Simulation summary

Crystal & Symmetry & Case & experiment & Method & Remark & Result \\
\hline
PbCd$_{4}$Se$_{5}$ & C2/m & - & - & HSE06 & - & theoretical band gap 0.76 eV \\
Os & P63/mmc & - & - & LDA+SOC & - & mean Fermi velocity 7.524 10⁵ m/s \\
LaYAl2O6 & R32 & -1% biaxial strain in the (0001) plane & - & PBE & - & hole mass (harmonic mean over directions) 1.672 m_e; energy relative to the unstrained cell 3.251 meV/atom; mean in-plane stress, positive in tension -4.583 GPa \\
Ba2OTe & R-3m & +1.5% biaxial strain in the (11-20) plane, other dimensions held & - & PBE & - & lowest optical phonon at the zone centre (negative if imaginary) -72.24 cm⁻¹ \\
Ti$_{2}$AlN & P6$_{3}$/mmc & -1% biaxial strain in the (0001) plane & unstrained Ti2AlN (MAX phase, P63/mmc): a = 2.98, c = 13.61 Å; unstrained Ti2AlN (hexagonal H phase, P63/mmc): density 4.3 g/cm³ (calculated from lattice parameters) & PBEsol & - & lattice constant a 2.935 Å; lattice constant c 13.61 Å; density 4.474 g/cm³; mean distance to the nearest neighbour 2.243 Å; shortest distance from N to its first shell of neighbours 2.054 Å; longest distance from N to its first shell of neighbours 2.054 Å \\
NaZnAs & P4/nmm & - & - & SevenNet-0 (machine-learned potential) & - & energy of formation -0.43 eV per atom \\
1T-FeCl2 & P-3m1 & - & FeCl2 (R-3m): saturation moment per atom 1.467 μB (single crystal, in a saturating field, 4.2 K, saturation magnetisation above the metamagnetic transition) & LDA & - & net moment 0.00 μB per atom \\
CdZnV$_{2}$O$_{7}$ & C2 & +2.25% biaxial strain in the (001) plane & - & LDA & - & volume 12.6 Å³ per atom \\
AgScBi$_{2}$O$_{7}$ & I$\bar{4}$m2 & at 2.5 GPa & - & r2SCAN+D3(BJ)-ATM & - & volume 14.8 Å³ per atom \\
Ba$_{3}$GeSe$_{4}$ & P4/mmm & - & - & r²SCAN & - & density 4.928 g/cm³; mean distance to the nearest neighbour 3.085 Å; lattice constant a 4.581 Å; lattice constant c 12.85 Å; mean distance from the Ba site to its 6 nearest neighbours 3.257 Å \\
TiGeO$_{4}$ & Cmmm & -0.8% biaxial strain in the (001) plane & - & PBE & - & lowest optical phonon at the zone centre (negative if imaginary) 80.88 cm⁻¹ \\
TaZr2TiSi8 & Amm2 & - & - & r²SCAN & - & energy of formation -0.52 eV per atom \\
ScSi$_{2}$TaO$_{8}$ & I$\bar{4}$m2 & - & - & r²SCAN & doubtful: it includes the strain energy of another functional's geometry & energy of formation -3.24 eV per atom \\
MgZnO2 & Pmma & - & - & PBE+D3(BJ) & without LO-TO splitting & top optical phonon 546 cm⁻¹ \\
wurtzite BP & - & - & BP (F-43m): volume 11.77 Å³/atom (diffraction) & LDA & - & volume 11.3 Å³ per atom \\
PbO & - & ultrathin sheet, +2% uniaxial strain along a shortest lattice vector, other dimensions held & - & PBEsol & - & ionization potential 4.63 eV \\
ordered Hf$_{0.75}$Ti$_{0.25}$N & R$\bar{3}$m & +3% biaxial strain in the (0001) plane & - & r²SCAN & - & volume 11.4 Å³ per atom \\
Cu$_{2}$InScO$_{4}$ & P$\bar{3}$m1 & - & - & PBEsol & doubtful & mean electronic relative permittivity 5.781; long-wavelength refractive index (mean over directions) 2.404 \\
Pb$_{2}$NbRuO$_{6}$ & P4/mmm & -0.75% biaxial strain in the (001) plane & - & PBE & - & volume 13.0 Å³ per atom \\
Fe$_{2}$Ni & I4/mmm & started as Fmmm & - & r²SCAN & - & net moment 2.08 μB per atom \\
Ag$_{2}$I$_{3}$ & R$\bar{3}$c & at 4.5 GPa & - & rSCAN & - & density of states within about 0.2 eV of the Fermi level 0.901 states/eV per atom \\
VRu2IrO8 & Imm2 & at 10 GPa & - & r2SCAN+SOC & - & density of states within about 0.4 eV of the Fermi level 0.454 states/eV per atom \\
Ca$_{2}$Au$_{2}$Pb & P4/mbm & +2% uniaxial strain along [110], other dimensions held & - & PBE & - & density of states within about 0.2 eV of the Fermi level 0.434 states/eV per atom; uniaxial stress, positive in tension 1.635 GPa \\
ordered HfS$_{1.5}$Te$_{0.5}$ & P3m1 & - & - & optB88-vdW & - & energy of formation -1.61 eV per atom \\
BaCaHf$_{2}$O$_{6}$ & Pmm2 & - & - & MACE-MPA-0 (machine-learned potential) & without LO-TO splitting & top optical phonon 765 cm⁻¹ \\
GeSe & - & ultrathin sheet & - & MS2 & - & electron affinity 3.31 eV \\
PtCuAl$_{2}$ & P2/m & +3% biaxial strain in the (001) plane, other dimensions held & - & PBEsol & - & density of states within about 0.2 eV of the Fermi level 0.343 states/eV per atom; mean Fermi velocity 7.185 10⁵ m/s; energy relative to the unstrained cell 26.67 meV/atom; mean in-plane stress, positive in tension 9.476 GPa \\
Hf$_{2}$ZrS$_{2}$Se$_{4}$ & Cm & at 2 GPa & - & r2SCAN+D3(BJ) & - & longest distance from Zr to its first shell of neighbours 2.693 Å; change in volume -5.188 % \\
wurtzite GaN & P63mc & - & volume 11.52 Å³/atom (diffraction) & PBEsol & - & volume 11.4 Å³ per atom \\
NbPF & P$\bar{6}$m2 & - & - & optB88-vdW & - & volume 16.0 Å³ per atom \\
Ga$_{3}$P$_{2}$As & P3m1 & - & - & PBE+D3(BJ) & - & energy of formation -0.35 eV per atom \\
NiPtSe$_{2}$ & P$\bar{3}$m1 & on the lattice of ZnPtSe2 & - & PBE & - & mean distance to the nearest neighbour 2.690 Å; mean distance from the Ni site to its 8 nearest neighbours 2.708 Å \\